Calculated properties

| formula | symmetry | case | theory | remark | result | expt. |
|---|---|---|---|---|---|---|
| CsS₃Si | P1̄ | -1.5% [100] uniaxial strain | DFT-r2SCAN | - | longest distance from S to its first shell of neighbours 2.374 Å; mean transverse strain 0.550 % | - |
| chalcopyrite As₂SiZn | - | P = 1.5 GPa | DFT-PBEsol | - | lowest optical phonon at the zone centre (negative if imaginary) 67.95 cm⁻¹; mean lattice thermal conductivity at 300 K 20.51 W/(m K); lattice thermal conductivity across the c axis at 300 K 20.86 W/(m K); lattice thermal conductivity along the c axis at 300 K 19.80 W/(m K); mean lattice thermal conductivity at 300 K with a single isotope of each element 21.18 W/(m K) | As2SiZn (I-42d) at ambient pressure: thermal conductivity 0.14 W/(cm K) (300 K), thermal conductivity 14 W/(m K) (300 K), thermal conductivity 14 W/(m K) (298 K) |
| Br₂Cl₄Cs₂Mn | I4/mmm | - | PET-OMat-S (machine-learned potential) | without LO-TO splitting | top optical phonon 323 cm⁻¹ | - |
| Cd₄SSe₃ | R3m | +1% isotropic strain within the (0001) plane | DFT-HSE06 | - | calculated band gap 1.53 eV | - |
| CdMg₂Se₄Zn | I4̄ | - | r2SCAN+D3(BJ) | - | calculated band gap 2.32 eV | - |
| Ag₂LaP₂Sr | P3̄m1 | - | DFT-PBEsol | - | resistivity times mean free path, ρλ (in the basal plane) 24.05 10⁻¹⁶ Ω m²; resistivity times mean free path, ρλ (along c) 66.58 10⁻¹⁶ Ω m²; Poisson's ratio (Hill average) 0.268; longitudinal speed of sound in a polycrystal 4.576 km/s; transverse speed of sound in a polycrystal 2.575 km/s; elastic Debye temperature 303.8 K | - |
| NTiV₂ | P4/nmm | - | SevenNet-l3i5 (machine-learned potential) | - | shear modulus (Hill average) 66.06 GPa; Young's modulus (Hill average) 177.1 GPa; elastic constant C11 348.9 GPa; elastic constant C12 174.7 GPa; elastic constant C13 102.7 GPa; elastic constant C33 251.3 GPa | - |
| CsNaS | P-6m2 | - | AM05 | - | mean electron mass 0.30 electron masses | - |
| CaCdOTe | P6₃mc | - | DFT-HSE06 | - | lowest optical phonon at the zone centre (negative if imaginary) 38.86 cm⁻¹ | - |
| AlGaInPTe₃ | Cm | - | DFT-PBEsol | - | volume 28.7 Å³ per atom | - |
| Cs₂F₆RbSc | Fm3̄m | - | vdW-DF-cx | - | volume 20.1 Å³ per atom | - |
| GeSiTi₂Zr₂ | Imma | - | PET-OMAD-S (machine-learned potential) | - | transverse speed of sound in a polycrystal 3.060 km/s; elastic Debye temperature 392.4 K | - |
| Zr4RuCu | Cmmm | -1% biaxial strain in the (100) plane | DFT-r2SCAN | - | volume 19.0 Å³ per atom | - |
| Rb₂SiTe₄Zn | I4̄2m | - | OFR2 | - | energy of formation -0.66 eV per atom | - |
| CoFe₆Ni₂Pd₃ | C2/m | - | DFT-r2SCAN | - | net moment 1.85 μB per atom | - |
| CNVZr | R3m | - | DFT-HSE06 | - | bulk modulus 286 GPa | - |
| Ge₂LaMn₂N | Cmmm | - | DFT-PBEsol | - | longest distance from La to its first shell of neighbours 3.406 Å | - |
| Al₃As₄In₃Sb₂ | Cm | - | PET-OMat-S (machine-learned potential) | - | volume 28.6 Å³ per atom | - |
| zircon-type LuVO4 | I41/amd | - | DFT-PBEsol | - | energy of formation -3.04 eV per atom | - |
| ZrSiTe | P4/nmm | - | HSE06+D3(BJ) | doubtful: it relaxed to a cell whose proportions differ from the given one's by over 8% | highest zone-centre vibration of the computed cell 360.7 cm⁻¹ | - |
| GeLiRuTa | F4̄3m | - | DFT-PBEsol | - | elastic constant C44 125.8 GPa; Poisson's ratio (Hill average) 0.303; longitudinal speed of sound in a polycrystal 5.320 km/s; transverse speed of sound in a polycrystal 2.830 km/s; elastic Debye temperature 391.9 K | - |
| SrCa2Zn | P4mm | - | DFT-HSE06 | - | volume 37.1 Å³ per atom | - |
| HfO₈TiZr₂ | Pm | P = 1.5 GPa | DFT-HSE06 | - | calculated smallest direct gap 5.233 eV | - |
| Mg2CdZnO4 | I-42m | - | PET-OMAD-S+D3(BJ) (machine-learned potential) | - | elastic constant C44 53.45 GPa; Poisson's ratio (Hill average) 0.376; longitudinal speed of sound in a polycrystal 5.961 km/s; transverse speed of sound in a polycrystal 2.659 km/s; elastic Debye temperature 384.1 K | - |
| Pb₃SrTe₄ | Cmmm | - | DFT-r2SCAN | - | energy of formation -0.88 eV per atom | - |
| RhSn2 | I4/mcm | +3% biaxial strain in the (110) plane | DFT-HSE06 | - | density of states within about 0.2 eV of the Fermi level 0.317 states/eV per atom; energy relative to the unstrained cell 23.45 meV/atom; mean in-plane stress, positive in tension 5.973 GPa | - |
| zinc-blende AlN | - | -1% [111] uniaxial strain | MACE-MPA-0 (machine-learned potential) | - | energy relative to the unstrained cell 1.325 meV/atom; uniaxial stress, positive in tension -3.993 GPa | - |
| Ag₂CdSSe₃Sn | Cm | - | DFT-HSE06 | - | mean electron mass 0.11 electron masses | - |
| Ce₄Ge₃Mn₄Si | I4mm | - | DFT-PBEsol | - | bulk modulus 92 GPa | - |
| GeIrNi | P4/nmm | - | DFT-PBEsol | - | energy of formation -0.18 eV per atom | - |
| NaYIn2I6 | R3 | - | DFT-r2SCAN | - | static permittivity 12.8 | - |
| Al₂GaN₃ | Imm2 | P = 12 GPa | DFT-r2SCAN | - | calculated smallest direct gap 3.999 eV | Al2GaN3 (alloy, P63mc): band gap 4.87 eV (film, optical transmittance and reflectance) |